When SiBr4 [P21/c] is calculated with PBE0@PBE, the calculated smallest direct gap is 6.231 eV.
When La2LuAlO6 [C2/m] (-3.6% uniaxial strain along [010]) is calculated with LAK, the calculated smallest direct gap is 4.449 eV.
We ran HSE06@PBE on α-quartz SiO2 [P3221, #154] (+0.5% (0001) biaxial strain) and found that its calculated smallest direct gap is 7.967 eV. Experimentally, unstrained SiO2 (P42/mnm) has an optical gap of 8.75 eV (single crystal, 290 K, optical absorption threshold).
When HfO2 [P42/nmc, #137] (-3% (001) biaxial strain) is calculated with GW (G0W0@PBE), the calculated smallest direct gap is 6.416 eV. Experiment gives unstrained HfO2 (phase not stated) a smallest direct gap of 5.9 eV.
We ran hybrid DFT (HSE06) on ordered ZnS0.5Se0.5 [P3m1, #156] (at p = 0.5 GPa) and found that its calculated smallest direct gap is 2.765 eV.
When YPb2TaO6 [Amm2] is calculated with PBE0, the calculated smallest direct gap is 4.894 eV.
When Ge2SbScTe5 [P3m1, #156] (+2.4% (0001) biaxial strain) is calculated with PBE0, the calculated smallest direct gap is 1.251 eV.
When AlB3N4 [C2/m] is calculated with DFT (LDA), the calculated smallest direct gap is 2.618 eV.
We ran GW (G0W0@PBE) on ordered CdS0.5Se0.5 [R3m, #160] and found that its calculated smallest direct gap is 1.441 eV.
When Pb2ZrHfO6 [P4mm] is calculated with hybrid DFT (HSE06), the calculated smallest direct gap is 3.714 eV.
When ordered W0.5Mo0.5Se2 [P-6m2, #187] (+2.4% (0001) biaxial strain) is calculated with GFN1-xTB (tight binding), the calculated smallest direct gap is 1.072 eV. When unstrained W0.5Mo0.5Se2 (alloy, P63/mmc) is measured, the smallest direct gap is 1.56 eV (optical absorption at room temperature).
We ran rSCAN on fluorite MgF2 [Fm-3m] (-3% uniaxial strain along [110], other dimensions held) and found that its calculated smallest direct gap is 8.205 eV. Experiment gives unstrained MgF2 (P42/mnm) a band gap of 12.0 eV.
We ran r2SCAN0 on tetragonal PbTiO3 [P4mm] (+3% biaxial strain in the (110) plane, other dimensions held) (remark: doubtful: the step to a band edge, which was taken from another method's bands, may not hold here) and found that its calculated smallest direct gap is 4.872 eV.
When ScBN2 [Pmm2, #25] is calculated with rev-vdW-DF2, the calculated smallest direct gap is 0.374 eV.
When Pb3F5I [Cmc21, #36] is calculated with DFT (LDA), the calculated smallest direct gap is 3.456 eV.
When LuInGa2O6 [Cm, #8] (using the ScInGa2O6 cell parameters) is calculated with DFT (PBE), the calculated smallest direct gap is 1.935 eV.
We ran DFT (PBEsol) on an atomically thin sheet of Al2PBr and found that its calculated smallest direct gap is 1.577 eV.
When ordered In0.5Ga0.5S0.5Se0.5 [R3m, #160] (uniaxial strain ε = +1.5% along [11-20]) is calculated with HSE06@PBE, the calculated smallest direct gap is 1.408 eV.
When ordered KTa0.5Nb0.5O3 [P4/mmm, #123] (uniaxial strain ε = +4.5% along [100]) is calculated with hybrid DFT (HSE06), the calculated smallest direct gap is 3.282 eV.
When ordered Si0.75Ge0.25O2 [C2, #5] is calculated with hybrid DFT (HSE06), the calculated smallest direct gap is 6.739 eV.
When KAgAl2F8 [Cmmm, #65] is calculated with DFT (PBEsol), the calculated smallest direct gap is 3.219 eV.
We ran hybrid DFT (HSE06) on BaCaTi2O6 [P4/mmm] and found that its calculated smallest direct gap is 3.308 eV.
We ran hybrid DFT (HSE06) on GeSi2O6 [C222, #21] and found that its calculated smallest direct gap is 6.388 eV.
We ran HSE06@PBE on Pb2SeSO6 [Pm, #6] and found that its calculated smallest direct gap is 4.097 eV.